Computed values

monoclinic BiSb3Se3Te3 (space group Cm), sheet, 1L | DFT-LDA | valence band maximum below the vacuum level: 5.34 eV
silicon monophosphide, neutral P vacancy (V_P) (site 1 of 3) in a sheet, supercell of 36 atoms | PBE+D4 (remark: doubtful: the k-mesh, or the interpolation on it, may be too coarse) | electron work function: 5.05 eV
Co2Pd (space group I4/mmm) | DFT (PBEsol) | lattice parameter a: 2.604 Å | cell length c: 10.53 Å | crystallographic density Dx: 10.43 g cm⁻³ | mean nearest-neighbour distance: 2.457 Å | shortest interatomic contact: 2.383 Å
tetragonal gamma-lithium metaaluminate, (0 0 1) face, thickness t = 4.7 Å | DFT (PBE) | valence band maximum below the vacuum level: 6.07 eV
orthorhombic carborundum (space group Imm2) | DFT (r2SCAN) | hole conductivity effective mass (directional harmonic mean): 0.456 m₀ | ω_max(Γ) of the simulation cell: 886.2 cm-1 | ΔE_mix vs. I4/mmm Si and I4/mmm C: 28.91 meV/atom [experiment: SiC (α, P63mc): hole mass 1 m_e (weighted average)]
trigonal CdHg3Pb2S3Se3 (space group P31m) | hybrid DFT (HSE06) (remark: doubtful: it includes the strain energy of another functional's geometry) | ΔE_mix vs. P3m1 CdHgSSe and P3m1 PbHgSSe: 5.354 meV/atom
geikielite (magnesium metatitanate) (space group R-3) | DFT (r2SCAN) | crystallographic density Dx: 3.903 g cm⁻³ | mean nearest-neighbour distance: 1.906 Å | lattice parameter a: 5.055 Å | cell length c: 13.86 Å | average bond length from Mg to its 6 closest atoms: 2.096 Å [experiment: density 3.85 g/cm³, a = 5.054, c = 13.898 Å (ilmenite, ceramic, hexagonal setting, X-ray diffraction)]
monoclinic Pt2Ni3 intermetallic (space group C2/m), (1 0 0) face, thickness t = 11.2 Å | PET-OMat-S (machine-learned potential) | surface energy per unit area: 2.41 J/m^2
orthorhombic HfO8SiTiZr (space group Imm2) | DFT (PBEsol) | electron band mass: 1.24 m₀
monoclinic hafnium zirconium titanium nitride HfZrTi4N6 (space group C2/m), neutral Ti vacancy (V_Ti) (site 1 of 2), supercell of 24 atoms | DFT (r2SCAN) | near-Fermi-level density of states (DOS, window half-width ≈ 0.4 eV): 0.335 states/eV per atom
orthorhombic chromium tetraboride (space group Immm) | DFT (r2SCAN) | near-Fermi-level density of states (DOS, window half-width ≈ 0.2 eV): 0.090 states/eV per atom
Sn2CGe (space group R3m), (11-20) surface, 4.0 Å film | DFT (PBE) | CBM depth below vacuum: 4.00 eV
monoclinic GeMoSi (space group P2_1/m), (0 1 0) face, thickness t = 5.1 Å | DFT (PBE) | mean nearest-neighbour distance: 2.516 Å | distance between the top and bottom atomic planes of the slab: 3.891 Å | shortest interatomic contact: 2.435 Å
strontiofluorite (strontium difluoride), In replacing Sr (In_Sr), 1/8 substitution | PET-OMat-S (machine-learned potential) | substitutional energy: 5.98 eV
orthorhombic ordered Ge0.25Si0.75O2 (space group Cmmm), Ga replacing Si (Ga_Si) (site 1 of 2), 1/6 substitution | DFT (PBEsol) | substitutional energy: 4.47 eV
monoclinic titanium chromium nitride Ti3Cr2N5 (space group C2/m), (1 0 0) face, thickness t = 17.0 Å | DFT (PBEsol) | electron work function: 3.66 eV
2H-indium(III) arsenide, (10-10) face, thickness t = 15.1 Å | RPBE | valence band maximum below the vacuum level: 4.68 eV [experiment: InAs (F-43m): ionisation energy 5.3 eV (photoemission threshold)]
magnesium metagermanate ilmenite, (0001) face, thickness t = 4.6 Å | DFT-LDA (remark: doubtful: it includes the strain energy of another functional's geometry) | surface energy per unit area: 1.34 J/m^2
rhombohedral elemental silver (space group R-3m), (11-20) face, thickness t = 4.3 Å | DFT (r2SCAN) | surface energy per unit area: 1.06 J/m^2 [experiment: Ag (phase not stated): mean surface energy 1.12 J/m² (at melting point)]
Mo3ReS7Te (space group P3m1), neutral F interstitial, 36-atom cell, from the pure elements | r2SCAN+D3(BJ) | defect formation enthalpy ΔHf: -2.20 eV
monoclinic MoS4Se2Te2W3 (space group Pm) | HSE06@PBE | calculated bandgap energy: 1.13 eV
trigonal yttrium scandium indium nitride YScInN3 (space group P3m1) | SevenNet-l3i5 (machine-learned potential) | volume per atom: 13.1 A^3/atom
spinel zinc indate (space group Fd-3m) | DFT (PBEsol) (remark: doubtful: two programs disagree under PBEsol) | hole conductivity effective mass (directional harmonic mean): 1.593 m₀
niobium(IV) selenide, neutral Nb vacancy (V_Nb) in a sheet, supercell of 36 atoms | DFT (PBEsol) | separation of the outermost nuclei along the surface normal: 3.346 Å | mean outward relaxation of the nearest neighbours around the defect: -0.076 Å | maximum displacement of a host atom from its unrelaxed position: 0.083 Å
trigonal scandium gallium sulfide ScGaS3 (space group P3m1), sheet, 1L | DFT-LDA | cleavage energy: 0.33 J/m^2
Cs2NF (space group Imm2), (100) surface, 7.4 Å film | DFT (PBEsol) | surface energy per unit area: -0.12 J/m^2
PTe2Ti2, sheet | DFT (r2SCAN) | electron work function: 5.02 eV
trigonal PtNi2CuAl6 intermetallic (space group P3m1), Si replacing Al (Si_Al) (next to 6 Ni), 1/18 substitution | DFT (r2SCAN) | lattice parameter a: 4.085 Å | cell length c: 9.938 Å | mean distance between the dopant and its 6 nearest neighbours: 2.400 Å | relative variation of the volume per atom: -0.696 %
tetragonal WNi intermetallic (space group P4/mmm) | DFT (PBEsol) | volume per atom: 13.0 A^3/atom
rock-salt lead(II) selenide, (0 0 1) face, thickness t = 15.5 Å | optB88-vdW | valence band maximum below the vacuum level: 4.71 eV
AgCuSn intermetallic, (001) film, thickness of about 13 Å, with substitution of the outermost Sn by Sb | DFT (PBEsol) (remark: doubtful) | near-Fermi-level density of states (DOS, window half-width ≈ 0.2 eV): 0.360 states/eV per atom
strontium manganese oxide Sr2MnO4, (001) film, thickness of about 12 Å, with substitution of the outermost Sr by Ba | DFT (PBE) | maximum spin magnetic moment on a single atom: 2.617 Bohr magnetons